Calculated properties

Hf3FeRh2 (P4/mmm); WC; density of states within about 0.2 eV of the Fermi level 0.809 states/eV per atom; spin polarisation near the Fermi level 13.23 %; largest spin moment on one atom 1.017 μB
wolframite-type nickel tungstate, spins parallel; HSEsol; largest spin moment on one atom 1.690 μB; vs measured: NiWO4 (P2/c): ordered moment 2.25 μB (for Ni, by neutron diffraction, on a single crystal)
intermetallic Y2AuPd3 (P4mm), +1% uniaxial strain along [100]; GGA-PBEsol; energy relative to the unstrained cell 0.352 meV/atom; uniaxial stress, positive in tension 0.610 GPa
LuSeH (P-6m2); r²SCAN; formation energy -1.56 eV/atom
Mo2Cu3Ni3 (P-6m2); r2SCAN-L; density of states within about 0.2 eV of the Fermi level 1.305 states/eV per atom
HfTi3Sn2 (P-6m2); GGA-PBEsol; volume 18.7 Å³/atom
LiNbO3-type MgTiO3 (R3c); HSE; formation energy -3.08 eV/atom; vs measured: MgTiO3 (geikielite, R-3): formation enthalpy -1572.6 kJ/mol, or -3.2598 eV/atom (298.15 K)
titanium cobalt nickel silicide (TiCo2NiSi5) (P3m1), +1.6% uniaxial strain along [11-20]; HSE; calculated band gap 0.00 eV
intermetallic Ti2Co8NiGa (P3m1); MACE-MPA-0 (machine-learned potential); formation energy -0.16 eV/atom
intermetallic Cr3Fe7Ni2Pd2 (P4mm); GGA-PBEsol (remark: doubtful); volume 11.4 Å³/atom
V3NiN (Pm-3m), on the lattice of V3PtN; LDA; net magnetic moment 0.00 μB/atom
intermetallic IrCu4 (Immm); SevenNet-l3i5 (machine-learned potential); volume 12.6 Å³/atom
Ta2NbW5 (Fmm2); PBEsol+DMFT; largest lasting moment of a d shell in the paramagnet 0.069 μB; largest instantaneous moment of a d shell 1.700 μB; mass enhancement of the quasiparticles 1.007
beryllium copper tin arsenide (BeCuSn2As4) (I-4); r²SCAN; density 5.499 g/cm³; mean distance to the nearest neighbour 2.375 Å; lattice constant a 5.640 Å; lattice constant c 11.57 Å; mean distance from the Cu site to its 4 nearest neighbours 2.363 Å
TiCu3Al8 (C222), at 12 GPa; revTPSS; calculated band gap 0.00 eV
intermetallic NbMo6 (R-3m), +2.4% biaxial strain in the (0001) plane, other dimensions held; HLE17; density of states within about 0.2 eV of the Fermi level 0.631 states/eV per atom
NiAg8In5 (Amm2), -1.5% biaxial strain in the (001) plane; r²SCAN; volume 18.3 Å³/atom
C9H11ClN2O (P-1), at 1 GPa; rVV10; volume 9.2 Å³/atom; vs measured: C9H11ClN2O (P-1) at ambient pressure: volume 10.41 Å³/atom (293 K, diffraction)
Ta (Pm-3n); AM05; volume 18.1 Å³/atom; vs measured: Ta (P-421m): volume 18.41 Å³/atom (diffraction)
CsLiHgTe2 (I-4m2); r²SCAN (remark: without LO-TO splitting); highest zone-center phonon frequency 263 cm-1
Cs2La2TeSe3 (P3m1); PBEsol+D3(BJ); formation energy -1.80 eV/atom
B3 magnesium selenide, +1.5% biaxial strain in the (001) plane; LDA; energy relative to the unstrained cell 1.421 meV/atom; mean in-plane stress, positive in tension 0.586 GPa
A15 Ta3Au (Pm-3n), +2.4% uniaxial strain along [110], other dimensions held; TASK; calculated band gap 0.00 eV; vs measured: unstrained Ta3Au (A15, Pm-3n): band gap 0 eV (a metal, no gap)
intermetallic Sc6ZnAl5 (Cmmm); r²SCAN; volume 19.1 Å³/atom